DFT results

Within GGA-PBEsol, substitutional vanadium on the Si site (site 1 of 2) in rhombohedral ordered Mg0.5Zn0.5SiO3 (R3) (12.5% V) is found to have an a of 4.788 angstrom, a cell length c of 13.69 angstrom, an average of the 6 shortest interatomic distances from the doping site of 1.911 angstrom and a ΔV/V (per-atom volumes) of 1.532 %.
Within r²SCAN, triclinic ordered In2.5Ga0.5As2N (P1) (remark: doubtful: it includes the strain energy of another functional's geometry) is found to have a mixing energy relative to In5GaAs6 and In5GaN6 in the Cm structure of 91.86 meV/atom.
tetragonal PtNiGe2 (platinum nickel germanide) (P4mm) was studied in PET-OMat-S (machine-learned potential), where its volume equals 15.0 A^3/atom.
Substitutional S on the P site (S_P) in rhombohedral ordered InP0.5Sb0.5 (R3m) (25% S) was studied in GGA-PBE, where its density of states N(E) averaged over approximately E_F ± 0.4 eV equals 0.155 states/eV per atom.
Experiment gives SnO (P4/nmm) an electron affinity of 3.8 eV (printed film about 4 nm thick, UPS). Within LDA, a 2D sheet of alpha-stannous oxide (2 layers) is found to have an electron affinity χ of 3.63 eV.
The (001) surface plane of monoclinic GaInO3 (C2/m) (11.8 Å film) was studied in LDA, where its electron affinity χ equals 6.32 eV.
In the lab, PbF2 (Fm-3m) shows a volume of 18.02 Å³/atom (diffraction). fluorite-type lead(II) fluoride was studied in GGA-PBE, where its volume equals 17.9 A^3/atom.
The (010) surface plane of monoclinic iron sulfarsenide (P21/c) (5.6 Å film) was studied in GGA-PBE (remark: doubtful: it includes the strain energy of another functional's geometry), where its E_surf equals 1.14 J/m².